Simulation summary

crystal; space group; case; method; result; measured
trigonal S2Se4Sn2Ti; P-3m1, #164; substitutional chlorine impurity at the selenium site (next to 3 Ti), 1 in 16; r2SCAN+D3(BJ); "calculated width of the largest electronic gap close to EF 0.318 eV; calculated highest occupied to lowest unoccupied eigenvalue gap 0.000 eV"; -
monoclinic AuBr3ClNa5; Cm, #8; -; PBEsol; mean atomic volume 25.2 A^3/atom; -
orthorhombic NbPbTa7; Imm2, #44; -; HSE06; mean atomic volume 18.7 A^3/atom; -
tetragonal Fe2La3N3P2(100) slab; I4/mmm, #139; 5.6 Å film; HSE06; net spin moment 0.48 Bohr magnetons per atom; -
Zr5RhZn4; P4/mmm; (110) surface, 9.4 Å film; r2SCAN; "mean nearest-neighbour (NN) spacing 2.808 Å; film thickness t from the outermost nuclear positions 7.253 Å; minimum atomic pair distance r_min 2.666 Å"; -
tetragonal AgAlCd2S4; I-42m, #121; substitutional mercury impurity at the aluminum site, 1 in 4; r2SCAN; "unit cell dimension a 5.803 Å; c-axis lattice parameter 11.26 Å; average nearest-neighbor distance at the 4-coordinate dopant site 2.526 Å; relative change in volume per atom 1.862 %"; -
Cr3Si-type Nb3Rh; -; -; HSE06; mean atomic volume 16.8 A^3/atom; volume = 16.73 Å³/atom (diffraction)
tetragonal Ge2NSc2Y2; I4/mmm, #139; -; r2SCAN; E_form -1.36 eV atom⁻¹; -
Sc2AsSb; P63/mmc; neutral Li interstitial, 32-atom cell; rMS-RPBEl; mean density of states in a window of roughly ±0.4 eV centred on EF 0.306 states/eV per atom; -
tetragonal Al4GaIr(010) slab; I41/amd, #141; 10.5 Å film; OFR2; calculated band-gap energy 0.00 eV; -
orthorhombic ordered Hf2TiSi0.5Ge1.5; Amm2, #38; -; PBEsol; "vL (polycrystal) 5.236 km/s; polycrystalline shear wave velocity 3.101 km/s; θD from elastic constants 395.1 K"; -
tetragonal BiCa2Pb2SSb; I4mm, #107; -; rSCAN; mean atomic volume 32.4 A^3/atom; -